Simulation summary

crystal	space group	system	method	remark	result	measured
YSc<sub>5</sub>N<sub>6</sub>	Pmmm	-	PET-MAD-S 1.6 (machine-learned potential)	-	E<sub>f</sub> -2.15 eV per atom	-
VPtTe<sub>4</sub>	C2/m	uniaxial strain ∥ [001]: -1.5%	PBE+D3(BJ)	-	N(E) within ~0.2 eV of E<sub>F</sub> 0.566 states/eV per atom; spin polarization P close to the Fermi level 44.92 %; maximum site-projected spin moment 1.451 Bohr magnetons; strain energy 0.985 meV atom⁻¹; uniaxial normal stress (compression negative) -0.791 GPa	-
tantalum phosphide (TaP)	P-6m2	-	optB88-vdW	-	N(E) within ~0.2 eV of E<sub>F</sub> 0.154 states/eV per atom; Fermi-surface average of v<sub>F</sub> 3.991 10⁵ m/s; isotropic shear modulus μ (Hill approximation) 124.4 GPa; modulus of elasticity (Hill average) 308.6 GPa; elastic constant C<sub>11</sub> 289.7 GPa; elastic constant C<sub>12</sub> 115.9 GPa	-
CuAu-ordered Ga2PAs	P-4m2	-1% biaxial strain in the (100) plane	PBEsol	-	strain energy 2.646 meV atom⁻¹; mean biaxial stress (tension positive) -1.736 GPa	-
ordered Ga<sub>0.5</sub>Al<sub>0.5</sub>	Cmmm	-	optB86b-vdW	-	cell volume per atom 17.6 Å^3/atom	-
ordered CdTe<sub>0.25</sub>Se<sub>0.75</sub>	P-43m	fixed Hg<sub>4</sub>TeSe<sub>3</sub> cell	HSE06	-	theoretical lowest direct band-gap energy E<sub>dir</sub> 1.399 eV	-
Cu2ZnSnS4	I-42m	+1% uniaxial strain along [001]	PBE	-	strain energy 0.304 meV atom⁻¹; uniaxial normal stress (compression negative) 0.503 GPa	-
TaVN<sub>2</sub>	Pmm2	-	PET-MAD-S 1.6 (machine-learned potential)	-	wavenumber of the lowest-lying optical phonon at the Brillouin zone centre (negative if imaginary) 236.1 cm⁻¹	-
Ag<sub>2</sub>GaAlS<sub>4</sub>	Aem2	-	SevenNet-l3i5+D3(BJ) (machine-learned potential)	-	E<sub>f</sub> -0.63 eV per atom	-
CuAl<sub>3</sub>	P6<sub>3</sub>/mmc	-	PBE	-	cell volume per atom 15.2 Å^3/atom	-
HfMoNbN<sub>3</sub>	Imm2	-	PBEsol	doubtful: the average over energy may be far from the value at the Fermi level itself, and can even change the other way	N(E) within ~0.2 eV of E<sub>F</sub> 0.330 states/eV per atom	-
TiRuO3	R3c	+2% uniaxial strain along [0001]	r2SCAN	-	cell parameter a 4.833 angstrom; lattice parameter c 15.24 angstrom; ρ<sub>calc</sub> 6.365 g/cm3; average distance from each atom to its closest neighbor 1.966 angstrom; shortest Ti–neighbor distance in the first coordination shell 1.944 angstrom; maximum distance from Ti to its first-shell neighbors 2.113 angstrom	-
InNbC2	P63mc	+2.4% biaxial strain in the (11-20) plane	HSE06@PBE	-	theoretical lowest direct band-gap energy E<sub>dir</sub> 1.665 eV	-
hafnium silicate (HfSiO<sub>4</sub>)	Cmmm	-	PBE	-	isotropic shear modulus μ (Hill approximation) 131.6 GPa; modulus of elasticity (Hill average) 334.2 GPa; Poisson's ratio ν<sub>H</sub> in the Hill approximation 0.269; aggregate compressional wave velocity V<sub>P</sub> 7.594 km/s; shear sound speed (polycrystalline) 4.266 km/s	HfSiO4 (I41/amd): Young's modulus 297 GPa (powder, nanoindentation)
ZrSe2	-	sheet	MACE-MPA-0 (machine-learned potential)	-	mean in-plane stiffness (2D Young's modulus) 60.14 N/m	-
LiCaSnNbO<sub>6</sub>	F-43m	-	PBEsol	-	theoretical lowest direct band-gap energy E<sub>dir</sub> 3.488 eV	-
LaBiAl<sub>2</sub>O<sub>6</sub>	R32	-	LDA	-	cell volume per atom 10.5 Å^3/atom	-
ordered Sn<sub>0.125</sub>Si<sub>0.875</sub>	Amm2	under biaxial strain of +2% in the (001) plane	CHGNet 0.3.0 (machine-learned potential)	-	wavenumber of the lowest-lying optical phonon at the Brillouin zone centre (negative if imaginary) 68.57 cm⁻¹	-
YScGaN<sub>3</sub>	Imm2	at p = 15 GPa	LDA	-	electron effective mass m* 0.31 m0	-
vanadium ditelluride (VTe<sub>2</sub>)	-	ultrathin sheet	PBE	-	E<sub>vac</sub> − E<sub>VBM</sub> 5.10 eV	-
ScLuAl2O6	I-42m	-	AM05	-	cell volume per atom 9.5 Å^3/atom	-
Ga<sub>2</sub>AlAs<sub>2</sub>Sb	P3m1	uniaxial strain ∥ [11-20]: +0.5%	PET-OMat-S (machine-learned potential)	without LO-TO splitting	maximum zone-center phonon frequency (no LO-TO splitting) 320 cm⁻¹	-
h-boron nitride	-	-2.4% strain along [0001], no Poisson relaxation	PBE0@PBE	-	theoretical lowest direct band-gap energy E<sub>dir</sub> 5.393 eV	BN (hexagonal (layered), P63/mmc): smallest direct gap 6.42 eV (film, 300 K, photocurrent excitation spectroscopy)
CdHgZnTe<sub>3</sub>	P3m1	-	PBE	-	wavenumber of the lowest-lying optical phonon at the Brillouin zone centre (negative if imaginary) 23.41 cm⁻¹	-
ordered RuGe<sub>0.25</sub>Si<sub>0.75</sub>	R3	uniaxial strain ∥ [0001]: +1.5%	MACE-MPA-0 (machine-learned potential)	-	strain energy 2.788 meV atom⁻¹; uniaxial normal stress (compression negative) 4.396 GPa	-
Cs<sub>2</sub>AgAsBr<sub>6</sub>	P4/mmm	-	PET-MAD-S 1.6 (machine-learned potential)	-	wavenumber of the lowest-lying optical phonon at the Brillouin zone centre (negative if imaginary) -79.05 cm⁻¹	-
ScBi<sub>2</sub>AlO<sub>6</sub>	R-3	-	MACE-MPA-0 (machine-learned potential)	without LO-TO splitting	maximum zone-center phonon frequency (no LO-TO splitting) 642 cm⁻¹	-
Hf2ZrSe6	P-31m	at 1.5 GPa	PBE+D3(BJ)	-	cell parameter a 6.392 angstrom; lattice parameter c 5.935 angstrom; ρ<sub>calc</sub> 7.291 g/cm3; average distance from each atom to its closest neighbor 2.657 angstrom; shortest Zr–neighbor distance in the first coordination shell 2.674 angstrom; maximum distance from Zr to its first-shell neighbors 2.674 angstrom	-
GaSc3AlN5	R3m	-	MACE-MPA-0 (machine-learned potential)	-	cell volume per atom 10.5 Å^3/atom	-
ordered Hf<sub>0.5</sub>Ti<sub>0.5</sub>O<sub>2</sub>	Pmma	Pmma atomic arrangement with 0% mixed pairs	PET-OMAD-S (machine-learned potential)	-	configurational energy (Pmn21 ordering taken as zero) -4.656 meV atom⁻¹	-
GaBAsSb	P3m1	-	PBEsol	-	wavenumber of the lowest-lying optical phonon at the Brillouin zone centre (negative if imaginary) 33.08 cm⁻¹	-
BaCa2Ti3O9	Cmmm	-	revPBE	-	electron effective mass m* 0.58 m0	-